Calculated properties

When K2LiFeCl6 in No. 14 is calculated with r²SCAN+U+rVV10, the density is 2.54 g cm⁻³.

We ran r²SCAN on Eu2Be3SiP2 in No. 156 and found that its net magnetic moment μ is 1.75 μB/atom.

We ran PBE0 on SrLa2Ga2O7 in No. 139 and found that its volume per atom is 13.5 Å³ per atom.

When Ba2Ge in No. 136 is calculated with GGA-PBE, the volume per atom is 51.3 Å³ per atom. In experiments on Ba2Ge (Pnma), the volume is 38.42 Å³/atom (diffraction).

We ran GGA-PBE on FeCoRhAl in F-43m and found that its largest local moment is 3.02 Bohr magnetons, its μ0M is 1.12 T, its abs((N_↑ − N_↓)/(N_↑ + N_↓)) at EF is 28 % and its FM stabilisation energy against the most favourable competing order is 61.1 meV per magnetic atom.

We ran r²SCAN+U on KCr2OF5 in No. 123 and found that its volume per atom is 13.0 Å³ per atom.

We ran HSE06 on LiSbSeS in No. 9 and found that its calculated minimum direct energy gap is 0.98 eV, its calculated fundamental gap including spin–orbit effects is 0.89 eV, its density is 4.12 g cm⁻³ and its E_compound − E_competing phases is 40 meV/atom.

We ran r²SCAN+rVV10 on Nb6O12I7 in No. 12 and found that its G is 13 GPa and its Young's modulus of elasticity is 32 GPa.

When K2HgSnSe4 in No. 121 is calculated with GGA-PBE, the density is 4.88 g cm⁻³, the E_compound − E_competing phases is -1 meV/atom and the cohesive energy (E_coh) is 2.67 eV/atom. Experiment gives K2HgSnSe4 (tetragonal) a density of 5.237 g/cm³ (calculated from X-ray cell).

When TiTaP in No. 189 is calculated with r²SCAN, the density is 9.42 g cm⁻³, the E_compound − E_competing phases is 131 meV/atom, the cohesive energy (E_coh) is 6.22 eV/atom and the electronic DOS g(EF) is 0.98 per eV per atom.

We ran HSE06 on LiZnP in No. 216 and found that its calculated minimum direct energy gap is 2.65 eV.

We ran r²SCAN on Pr5Pt3Au in P63/mcm and found that its E_form is -0.89 eV/atom.

When ScCdIn2 in No. 123 is calculated with r²SCAN, the compression modulus is 70 GPa.

We ran r²SCAN+rVV10 on Li2TlMgBr6 in No. 2 and found that its volume per atom is 26.6 Å³ per atom.

When MgNiP2S6 in C2/m is calculated with r²SCAN+rVV10, the largest local moment is 1.41 Bohr magnetons, the μ0M is 0.00 T and the FM stabilisation energy against the most favourable competing order is -48 meV per magnetic atom.

We ran HSEsol on NaAcS2 in I41/amd and found that its net magnetic moment μ is 0.00 μB/atom.

When Na3Co2Fe2O8 in No. 10 is calculated with r²SCAN+U, the E_form is -1.54 eV/atom.

When ScTi2B2N2 in No. 166 is calculated with GGA-PBE, the G is 203 GPa and the Young's modulus of elasticity is 477 GPa.

We ran r²SCAN+U+rVV10 on RbMnCl4 in No. 14 and found that its calculated VBM–CBM gap is 1.08 eV.

When LiLuSi2N4 in No. 4 is calculated with r²SCAN, the E_form is -1.40 eV/atom.

We ran r²SCAN0 on CaPbF6 in No. 225 and found that its volume per atom is 19.7 Å³ per atom.

When Ni2MnS2 in No. 164 is calculated with r²SCAN, the volume per atom is 13.9 Å³ per atom.

We ran r²SCAN on BaPdCl6 in No. 166 and found that its clamped-ion permittivity ε∞ computed with the r2SCAN functional is 5.81.

When Hg2AuTe2Cl in C2 is calculated with r²SCAN+rVV10, the net magnetic moment μ is 0.00 μB/atom.

When TlMnRhSe3 in No. 160 is calculated with r²SCAN, the volume per atom is 23.6 Å³ per atom.

When Ca5CdSn3 in No. 63 is calculated with r²SCAN, the net magnetic moment μ is 0.00 μB/atom.

When β-NaFeO2 is calculated with r²SCAN, the density is 3.42 g cm⁻³, the E_compound − E_competing phases is -58 meV/atom and the cohesive energy (E_coh) is 4.65 eV/atom. Experiment gives it a density of 3.36 g/cm³ (β, orthorhombic, calculated from X-ray cell).

We ran r²SCAN+rVV10 on Rb2TcOBr4 in No. 123 and found that its density is 4.20 g cm⁻³, its E_compound − E_competing phases is 100 meV/atom and its cohesive energy (E_coh) is 3.59 eV/atom.

We ran r²SCAN+rVV10 on Cd2As3I in No. 15 and found that its E_form is -0.29 eV/atom.

When Sc2Re3Fe in P63/mmc is calculated with r²SCAN, the E_form is -0.30 eV/atom.

When Li3FeSiO5 in No. 1 is calculated with r²SCAN+U, the volume per atom is 8.0 Å³ per atom.

We ran GGA-PBE on MnCo2B in Pnma and found that its net magnetic moment μ is 1.27 μB/atom.